At the SevenNet-l3i5 (machine-learned potential) level, GaScInN₃ [P3m1] (remark: without LO-TO splitting) shows a highest zone-center phonon of 573 cm⁻¹.
According to DFT (PBE), IrCo3Si4 [R3] has a volume of 11.6 Å³ per atom.
At the DFT (PBEsol) level, PtOS [P4/nmm] shows a density of 10.86 g/cm³, a mean distance to the nearest neighbour of 2.267 Å, a lattice constant a of 3.579 Å, a lattice constant c of 5.807 Å and a mean distance from the Pt site to its 4 nearest neighbours of 2.262 Å.
At the DFT (PBE) level, Fe2Pt3Ni3 [Pmm2] (+2.4% biaxial strain in the (001) plane) shows a magnetic moment of 1.18 μB per atom.
According to MACE-MPA-0+D3(BJ) (machine-learned potential), BiSb₃Se₄Te₂ [Pm] (-1.5% isotropic strain within the (001) plane) has a volume of 28.2 Å³ per atom.
According to PET-OMat-S (machine-learned potential), Ba₂ScTaO₆ [P4/mmm] (+1.5% isotropic strain within the (110) plane) has an energy relative to the unstrained cell of 5.445 meV/atom and a mean in-plane stress, positive in tension of 3.930 GPa.
According to SevenNet-l3i5 (machine-learned potential), Ba2ZrPbO6 [P4/mmm] (-1.2% biaxial strain in the (001) plane) (remark: without LO-TO splitting) has a highest zone-center phonon of 628 cm⁻¹.
At the DFT (PBE) level, Zn2SeTe [R3m] (-1% biaxial strain in the (0001) plane) shows a calculated band gap of 0.46 eV. When unstrained ZnSe0.5Te0.5 (alloy, F-43m) is measured, the band gap is 2.3 eV.
At the revTPSS level, Pb₃C₂Ge [P3m1] (remark: doubtful: it includes the strain energy of another functional's geometry) shows a formation energy of 1.18 eV per atom.
According to DFT (PBEsol), purple plague (Al₂Au) has a formation energy of -0.46 eV per atom. When Al2Au (Fm-3m) is measured, the formation enthalpy is -30.2 kcal/mol, or -0.437 eV/atom (298 K).
At the DFT (PBEsol) level, spinel ZnCo₂S₄ (+2.4% (110) biaxial strain, out-of-plane dimension fixed) shows an energy relative to the unstrained cell of 14.21 meV/atom and a mean in-plane stress, positive in tension of 6.131 GPa.
According to DFT (PBE), Hf₂S₂SeTe [P3m1] has a density of states within about 0.2 eV of the Fermi level of 0.334 states/eV per atom.
At the MACE-MPA-0+D3(BJ) (machine-learned potential) level, LaYTa₂O₈ [C2] shows a bulk modulus of 148 GPa.
At the DFT (PBE) level, LiTaO₃ [P4/mbm] shows a volume of 11.6 Å³ per atom. Measurements on LiTaO3 (R3c) find a volume of 10.57 Å³/atom (293 K, diffraction).
At the DFT (PBE) level, CdZnTe2 [R3m] (-1% uniaxial strain along [11-20]) shows a volume of 32.7 Å³ per atom.
At the PBE+D3(BJ) level, TaWSe4 [P-6m2] (-2% uniaxial strain along [11-20]) shows a lattice constant c of 12.72 Å, a density of 9.267 g/cm³, a mean distance to the nearest neighbour of 2.555 Å, a shortest distance from Se to its first shell of neighbours of 2.539 Å, a longest distance from Se to its first shell of neighbours of 2.586 Å and a mean transverse strain of 0.359 %. Experimentally, unstrained W0.50Ta0.50Se2 (alloy, CdCl2 type, R-3m) has a density of 8.999 g/cm³ (powder, X-ray density).
According to DFT (PBEsol), half-Heusler ScNiSb has a volume of 18.3 Å³ per atom.
At the AM05 level, ScAlN₂ [P3m1] shows an electron effective mass of 0.30 electron masses.
According to DFT (PBE), Fe9Co7 [Pm-3m] (-0.8% uniaxial strain along [110]) has a magnetic moment of 2.29 μB per atom.
At the PET-OMat-S (machine-learned potential) level, HfO₂ [P4₂/nmc] (strained +4.5% in shear between [001] and [100]) shows a lowest optical phonon at the zone centre (negative if imaginary) of 59.59 cm⁻¹.
According to MACE-MPA-0 (machine-learned potential), BaSrSn [Imm2] has a lowest optical phonon at the zone centre (negative if imaginary) of 31.29 cm⁻¹.
According to DFT (PBE), Ge₃Si₁₃ [Cm] (+1.6% isotropic strain within the (001) plane) has a hole mass (harmonic mean over directions) of 0.185 m_e, an energy relative to the unstrained cell of 5.743 meV/atom and a mean in-plane stress, positive in tension of 2.686 GPa.
According to rev-vdW-DF2, Nb4Ga3Al [Pmmm] (remark: doubtful: it includes the strain energy of another functional's geometry) has a formation energy of -0.24 eV per atom.
At the HSE06@PBE level, InAl3O6 [R3] (+3% biaxial strain in the (11-20) plane, other dimensions held) shows a calculated band gap of 4.95 eV.